hcp platinum (P63/mmc, #194); GFN1-xTB (tight binding) (remark: doubtful: it relaxed to a cell whose proportions differ from the given one's by over 8%; without LO-TO splitting); top optical phonon: 111 cm⁻¹
SnGe (Pmna), +1% biaxial strain in the (001) plane, other dimensions held; DFT (r2SCAN); computed band gap: 0.00 eV
SnGaFe6 (P-6m2, #187), FM; DFT (PBEsol); lattice constant a: 5.226 Å; lattice constant c: 4.184 Å; density: 8.785 g/cm³; mean distance to the nearest neighbour: 2.489 Å
AlSr2SbO6 (Fm-3m, #225); hybrid DFT (HSE06); computed smallest direct gap: 3.515 eV
PtZrSi4 (Amm2, #38); DFT (PBEsol); density of states within about 0.2 eV of the Fermi level: 0.470 states/eV per atom
alpha-cristobalite silicon dioxide, biaxial ε∥ = -0.75%, (001) plane; DFT (PBEsol); computed smallest direct gap: 5.577 eV [lab value: unstrained SiO2 (P42/mnm): optical gap = 8.75 eV (single crystal, 290 K, optical absorption threshold)]
Al2BiLaO6 (Fm-3m, #225); DFT (r2SCAN); mean electron mass: 0.26 electron masses
ordered In0.25Al0.75N (Cm, #8), +1% [001] uniaxial strain; DFT (PBEsol); energy relative to the unstrained cell: 0.877 meV/atom; uniaxial stress, positive in tension: 2.517 GPa
Al3Ga3N2As4 (P3m1, #156), in the unit cell of In3Al3N2As4; DFT (PBEsol); mean distance to the nearest neighbour: 2.261 Å; mean distance from the Ga site to its first shell of neighbours: 2.348 Å
Ca3H2I4 (I4/mmm, #139), under an applied pressure of 1.5 GPa; rVV10; volume: 35.0 Å³ per atom
ordered Ge0.5Si2.5N4 (Pm, #6), biaxial ε∥ = -1.5%, (100) plane; HSE06@PBE; computed band gap: 5.81 eV
MgPb (Pmma), -1.5% biaxial strain in the (001) plane; MACE-MPA-0 (machine-learned potential); volume: 26.0 Å³ per atom
2H-CuScO2, biaxial ε∥ = +2.4%, (10-10) plane; PET-OMat-S+D3(BJ) (machine-learned potential); lowest optical phonon at the zone centre (negative if imaginary): 47.79 cm⁻¹
Co8Ta3Ti (P3m1, #156); MS2 (remark: doubtful: it includes the strain energy of another functional's geometry); energy of formation: -0.21 eV per atom
WIrO5 (Amm2, #38); PET-MAD-S 1.6 (machine-learned potential) (remark: without LO-TO splitting); top optical phonon: 913 cm⁻¹
ordered HgSe0.5Te0.5 (P3m1, #156); DFT (LDA) (remark: doubtful: it includes the strain energy of another functional's geometry); energy of formation: -0.13 eV per atom
In3Sc2YN6 (P3m1, #156), biaxial ε∥ = +2%, (0001) plane; DFT (PBEsol); strain normal to the (0001) plane: -1.141 %
Ti3Mn3InSb (Amm2), +0.8% biaxial strain in the (001) plane; optB88-vdW (remark: doubtful); net moment: 0.53 μB per atom
Al5NiTi2 (P2, #3); DFT (PBE); density of states within about 0.2 eV of the Fermi level: 0.610 states/eV per atom
BiSb3STe5 (R3m, #160); MACE-MPA-0+D3(BJ) (machine-learned potential); energy of formation: -0.19 eV per atom
TiHfSr2O6 (P4/mmm, #123); DFT (PBE); energy of formation: -3.25 eV per atom
Janus SnSSe (P3m1); DFT (LDA); hole mass (harmonic mean over directions): 0.605 m_e
GaIn2ScO6 (R3, #146), biaxial ε∥ = -1.5%, (0001) plane; MACE-MPA-0 (machine-learned potential); volume: 11.8 Å³ per atom
ordered Si0.5Ge0.25Sn0.25 (Cm, #8); DFT (PBEsol); lattice constant a: 17.71 Å; lattice constant b: 4.000 Å; lattice constant c: 8.249 Å; density: 4.338 g/cm³; mean distance to the nearest neighbour: 2.432 Å; β of the conventional cell: 103.4 °